Computed values

PBEsol gives ordered Ge0.875Si0.125 (space group Amm2) a unit-cell edge length a of 3.999 Å, a cell parameter along the b axis of 7.996 Å and a c-axis length of 11.29 Å.
PBE gives NaAlGe (space group P4/nmm) a unit-cell edge length a of 4.191 Å, a c-axis length of 7.447 Å, a density ρ of 3.113 g/cm3, a mean nearest-neighbour (NN) spacing of 2.811 Å and a closest atom–atom distance of 2.640 Å. In the lab, it shows a = 4.164, c = 7.427 Å (diffraction).
PBEsol gives substitutional N on the S site (N_S) in manganese(II) sulfide (MnS) (space group R-3m) (substituted fraction x = 1/14) a unit-cell edge length a of 3.517 Å, a c-axis length of 8.500 Å, a ⟨d⟩ from the doped site to its 6 NNs of 2.035 Å and a volume change per atom of -4.978 %.
PBEsol gives Sb substituting for Mo (site 2 of 2) in delta-MoN (space group P63mc) (1 in 16) a unit-cell edge length a of 5.715 Å, a c-axis length of 5.707 Å, a ⟨d⟩ from the doped site to its 6 NNs of 2.351 Å and a volume change per atom of 2.669 %.